{"formula": "Cr3Fe3Ge2", "sg": "Amm2", "xc": "GGA-PBE", "remark": "doubtful: it includes the strain energy of another functional's geometry", "formation energy [eV/atom]": 0.0}
{"formula": "LaFeTi2O6", "sg": "I-42m", "xc": "r²SCAN", "DOS within ~0.2 eV of E_F [states/eV per atom]": 0.398, "spin polarization near E_F [%]": -85.38, "highest spin moment of any atom [μB]": 3.491}
{"formula": "GeSe2", "sg": "I-42d", "case": "[001] axis strained uniaxially by +1.5%", "xc": "PET-OMat-S (machine-learned potential)", "lowest optical-branch frequency at the BZ center (negative for an imaginary mode) [cm^-1]": 46.73}
{"formula": "ordered In0.75Ga0.25P0.25Sb0.75", "sg": "Pmm2", "case": "[001] axis strained uniaxially by +2.4%", "xc": "GGA-PBE", "strain energy per atom [meV per atom]": 2.399, "uniaxial tensile stress (negative in compression) [GPa]": 1.038}
{"formula": "MnFe2Pt4Ni5", "sg": "Pmmm", "case": "[100] axis strained uniaxially by +1%", "xc": "SevenNet-l3i5 (machine-learned potential)", "strain energy per atom [meV per atom]": 0.568, "uniaxial tensile stress (negative in compression) [GPa]": 1.424}
{"formula": "Ni2B", "sg": "I4/mcm", "case": "under biaxial strain of +2% in the (100) plane, other dimensions fixed", "xc": "GGA-PBE", "DOS within ~0.2 eV of E_F [states/eV per atom]": 0.646, "strain energy per atom [meV per atom]": 11.56}
{"formula": "Pb3Zr2SnO9", "sg": "P4/mmm", "case": "at 4 GPa", "xc": "revPBE", "remark": "doubtful", "electron band mass [m₀]": 0.29}
{"formula": "TaW5N6", "sg": "C2/m", "xc": "MACE-MPA-0 (machine-learned potential)", "cell volume per atom [A^3/atom]": 10}
{"formula": "La2CdSi", "sg": "Amm2", "xc": "r²SCAN", "remark": "doubtful: the average over energy may be far from the value at the Fermi level itself, and can even change the other way", "DOS within ~0.2 eV of E_F [states/eV per atom]": 0.928}
{"formula": "Ge5Si7", "sg": "Cm", "xc": "GFN1-xTB (tight binding)", "cell volume per atom [A^3/atom]": 23}
{"formula": "InB2N3", "sg": "Cmc21", "case": "biaxial ε_∥ = +0.75%, (100) plane", "xc": "GGA-PBEsol", "strain energy per atom [meV per atom]": 2.031, "mean in-plane stress σ_∥ (positive = tensile) [GPa]": 5.221}
{"formula": "ZrTa2C3", "sg": "P21/m", "xc": "r²SCAN", "shortest center-to-vertex distance in the Ta coordination polyhedron [angstrom]": 2.227, "longest Ta–neighbour distance in the first coordination sphere [angstrom]": 2.264}
{"formula": "D022 MoAl3", "xc": "PET-OMat-S (machine-learned potential)", "cell volume per atom [A^3/atom]": 15, "experimental value": "MoAl3 (Cm): volume = 15.11 Å³/atom (diffraction)"}
{"formula": "Sc3BiO6", "sg": "R3", "case": "[0001] axis strained uniaxially by +1.5%", "xc": "MACE-MPA-0 (machine-learned potential)", "strain energy per atom [meV per atom]": 1.480, "uniaxial tensile stress (negative in compression) [GPa]": 2.381}
{"formula": "K", "sg": "R-3m", "xc": "LDA", "remark": "doubtful", "mean Fermi velocity ⟨v_F⟩ [10⁵ m/s]": 7.479}
{"formula": "ordered Cd0.875Zn0.125S", "sg": "P3m1", "xc": "LDA", "electron band mass [m₀]": 0.11}